MgAl₂O₄ spinel (Fd-3m); HSE06; formation energy per atom: -3.10 eV atom⁻¹; vs experimental value: formation enthalpy = -2299 kJ/mol, or -3.404 eV/atom (298 K, NIST-JANAF thermochemical tables)
pyrite-type MnS₂; MACE-MPA-0 (a learned potential that was trained on PBE), at its own relaxed structure and not DFT's; formation energy per atom: -0.33 eV atom⁻¹; vs experimental value: formation enthalpy = -223.8 kJ/mol (hauserite, 298.15 K)
Cu2 Y1 (Imma); PBE; formation energy per atom: -0.28 eV atom⁻¹
gupeiite (Fe₃Si); B3LYP; formation energy per atom: -0.03 eV atom⁻¹; vs experimental value: formation enthalpy = -81 kJ/mol, or -0.21 eV/atom
ZrMo₂ Laves phase; PET-OMat (a learned potential that was trained on PBE), at its own relaxed structure and not DFT's; formation energy per atom: -0.13 eV atom⁻¹; vs experimental value: formation enthalpy = -17.4 kJ/mol (powder, high-temperature direct synthesis calorimetry)
L21 Ru₂MnSi; revPBE+D3; formation energy per atom: -0.56 eV atom⁻¹
Ge3 Sc5 (P6₃/mcm); PET-OMATPES (a learned potential that was trained on r²SCAN), at its own relaxed structure and not DFT's; formation energy per atom: -0.92 eV atom⁻¹
C40 CrSi₂ (P6₂22); vdW-DF3-opt2; formation energy per atom: -0.34 eV atom⁻¹; vs experimental value: formation enthalpy = -100.5 kJ/mol (hexagonal, 298 K)